Computed values

A neutral native Ir interstitial in rhombohedral Mg2IrInO6 in R3, rhombohedral (40-site supercell) was studied in vdW-DF-cx (remark: not the ground state), where its theoretical widest DOS gap near the Fermi level EF equals 1.201 eV and its theoretical gap between the highest occupied and lowest unoccupied levels equals 0.000 eV. A Pt-on-Ta substitution in wolframite InTaO4 in P2/c, monoclinic (x_Pt = 12.5%) was studied in r2SCAN, where its theoretical widest DOS gap near the Fermi level EF equals 2.290 eV and its theoretical gap between the highest occupied and lowest unoccupied levels equals 0.365 eV. Within evGW0@r²SCAN, a Rh-on-Ge substitution in LiNbO3-type ZnGeO3 (1-in-8 replacement) (remark: doubtful) is found to have a theoretical widest DOS gap near the Fermi level EF of 1.597 eV. cubic CaCu3Sn4O12 in Im-3, cubic was studied in DD-r²SCANH, where its theoretical widest DOS gap near the Fermi level EF equals 3.702 eV, its theoretical gap between the highest occupied and lowest unoccupied levels equals 3.702 eV and its maximum local spin moment equals 0.725 Bohr magnetons. Within GW (G0W0 from r²SCAN), a Bi-on-Sb substitution (site 1 of 5) in triclinic Ga5Al2As2Sb5 in P1, triclinic (1-in-10 replacement) is found to have a theoretical widest DOS gap near the Fermi level EF of 0.789 eV and a theoretical gap between the highest occupied and lowest unoccupied levels of 0.789 eV. triclinic RbCdGeAs2 in P-1, triclinic was studied in M06-2X, where its theoretical widest DOS gap near the Fermi level EF equals 3.425 eV and its theoretical gap between the highest occupied and lowest unoccupied levels equals 3.425 eV. In the lab, KYGeS4 (P21) shows a band gap of 3.15 eV. monoclinic KYGeS4 in P2_1, monoclinic was studied in HISS, where its theoretical widest DOS gap near the Fermi level EF equals 4.075 eV and its theoretical gap between the highest occupied and lowest unoccupied levels equals 4.075 eV. Within r2SCAN, a Be-on-Mg substitution (6-fold site) in trigonal Mg2ZnAs2 in P3m1, trigonal (1-in-12 replacement) is found to have a theoretical widest DOS gap near the Fermi level EF of 0.940 eV and a theoretical gap between the highest occupied and lowest unoccupied levels of 0.940 eV. In experiments on MgTa2O6 (P42/mnm), the optical gap is 4.28 eV (at an unstated temperature, from the absorption edge in transmission, on a single crystal). trirutile MgTa2O6 was studied in TASK, where its theoretical widest DOS gap near the Fermi level EF equals 3.989 eV and its theoretical gap between the highest occupied and lowest unoccupied levels equals 3.989 eV. monoclinic KHBrI in Pm, monoclinic was studied in HSE06, where its theoretical widest DOS gap near the Fermi level EF equals 4.759 eV and its theoretical gap between the highest occupied and lowest unoccupied levels equals 4.759 eV. As substituting for B in CuBC4N4 in P-43m (1 in 4) was studied in r²SCAN+D3(BJ)-ATM, where its theoretical widest DOS gap near the Fermi level EF equals 2.751 eV and its theoretical gap between the highest occupied and lowest unoccupied levels equals 2.751 eV. Within HSE06@PBE, Ge substituting for Si (site 1 of 4) in SnSi4C5 in Cm (1 in 12) is found to have a theoretical widest DOS gap near the Fermi level EF of 1.927 eV and a theoretical gap between the highest occupied and lowest unoccupied levels of 1.927 eV. In experiments on undoped CdGeAs2 (I-42d), the band gap is 0.53 eV (0 K). A Zn-on-Cd substitution in chalcopyrite CdGeAs2 (1-in-10 replacement) was studied in HSEsol, where its theoretical widest DOS gap near the Fermi level EF equals 0.401 eV and its theoretical gap between the highest occupied and lowest unoccupied levels equals 0.401 eV. tetragonal SrCaO2 in P4/mmm, tetragonal was studied in DD-r²SCANH, where its theoretical widest DOS gap near the Fermi level EF equals 6.314 eV and its theoretical gap between the highest occupied and lowest unoccupied levels equals 6.314 eV. F substituting for O (site 5 of 8) in SrUSe2O8 in P-1 (1 in 16) was studied in r2SCAN (remark: doubtful), where its theoretical widest DOS gap near the Fermi level EF equals 1.138 eV. Measurements on CuBS2 (I-42d) find an optical gap of 3.61 eV (at an unstated temperature, by diffuse reflectance, on a powder). An In-on-Cu substitution in chalcopyrite CuBS2 (1-in-10 replacement) was studied in HSE06, where its theoretical widest DOS gap near the Fermi level EF equals 1.542 eV and its theoretical gap between the highest occupied and lowest unoccupied levels equals 0.742 eV. Within r²SCAN+rVV10, half-Heusler HfRhAs in F-43m, cubic is found to have a theoretical widest DOS gap near the Fermi level EF of 0.657 eV and a theoretical gap between the highest occupied and lowest unoccupied levels of 0.657 eV. Within HSE06, orthorhombic Ga3Al4As6Sb in Imm2, orthorhombic is found to have a theoretical widest DOS gap near the Fermi level EF of 1.523 eV and a theoretical gap between the highest occupied and lowest unoccupied levels of 1.523 eV. Neutral Zn on the Sr site in hexagonal SrZnOTe in P6_3mc, hexagonal (32-site supercell) was studied in GW (G0W0 from PBEsol), where its theoretical widest DOS gap near the Fermi level EF equals 2.415 eV and its theoretical gap between the highest occupied and lowest unoccupied levels equals 2.415 eV. Li substituting for Mg in MgZn3Si2O8 in Imm2 (1 in 4) was studied in HSE06, where its theoretical widest DOS gap near the Fermi level EF equals 3.909 eV, its theoretical gap between the highest occupied and lowest unoccupied levels equals 0.109 eV, its total spin magnetic moment of the cell equals 1 Bohr magnetons and its maximum local spin moment equals 0.134 Bohr magnetons. Te substituting for Br in RbCaBrI2 in P21/m (1 in 6) was studied in HISS, where its theoretical widest DOS gap near the Fermi level EF equals 2.273 eV, its theoretical gap between the highest occupied and lowest unoccupied levels equals 1.724 eV and its total spin magnetic moment of the cell equals 1 Bohr magnetons. tetragonal BaCu2O2 in I4_1/amd, tetragonal was studied in HSE06, where its theoretical widest DOS gap near the Fermi level EF equals 2.619 eV and its theoretical gap between the highest occupied and lowest unoccupied levels equals 2.619 eV. Experimentally, MgSiO3 (enstatite, Pbca) has a band gap of 8.8 eV (300 K, normal-incidence specular reflectance). Within HISS, akimotoite (MgSiO3) in R-3, rhombohedral is found to have a theoretical widest DOS gap near the Fermi level EF of 9.677 eV and a theoretical gap between the highest occupied and lowest unoccupied levels of 9.677 eV. Within LDA, orthorhombic Mg3ZnSn2O8 in Imm2, orthorhombic is found to have a theoretical widest DOS gap near the Fermi level EF of 2.381 eV and a theoretical gap between the highest occupied and lowest unoccupied levels of 2.381 eV. monoclinic Ga2Si2O7 in C2/m, monoclinic was studied in TASK, where its theoretical widest DOS gap near the Fermi level EF equals 5.899 eV and its theoretical gap between the highest occupied and lowest unoccupied levels equals 5.899 eV. tetragonal RbLiWO4 in I-4, tetragonal was studied in DD-r²SCANH, where its theoretical widest DOS gap near the Fermi level EF equals 8.844 eV and its theoretical gap between the highest occupied and lowest unoccupied levels equals 8.844 eV. O1-NiO2 in P-3m1 was studied in r²SCAN+D3(BJ), where its theoretical widest DOS gap near the Fermi level EF equals 1.199 eV and its theoretical gap between the highest occupied and lowest unoccupied levels equals 1.199 eV. Rb2KNbO4 in I-42m was studied in r²SCAN0, where its theoretical widest DOS gap near the Fermi level EF equals 5.673 eV and its theoretical gap between the highest occupied and lowest unoccupied levels equals 5.673 eV. In the lab, Pb4SnSe4Te (alloy, Fm-3m) shows a band gap of 0.14 eV (300 K, handbook value). monoclinic Pb4SnSe4Te in Cm, monoclinic was studied in HSE06, where its theoretical widest DOS gap near the Fermi level EF equals 0.667 eV and its theoretical gap between the highest occupied and lowest unoccupied levels equals 0.667 eV. Sc2Cu2Hf2AsS7 in Pmc21 (far pair) was studied in HSE06, where its theoretical widest DOS gap near the Fermi level EF equals 0.336 eV and its theoretical gap between the highest occupied and lowest unoccupied levels equals 0.000 eV. Experiment gives Si0.5Ge0.5 (alloy, amorphous) an optical gap of 1.43 eV (film, hydrogenated a-Si,Ge:H, about 50 at.% Ge, magnetron sputtered, Tauc plot). triclinic SiGe in P1, triclinic was studied in mBEEF, where its theoretical widest DOS gap near the Fermi level EF equals 0.956 eV and its theoretical gap between the highest occupied and lowest unoccupied levels equals 0.956 eV. trigonal Zn3S2Se in P3m1, trigonal was studied in LDA, where its theoretical widest DOS gap near the Fermi level EF equals 1.612 eV and its theoretical gap between the highest occupied and lowest unoccupied levels equals 1.612 eV.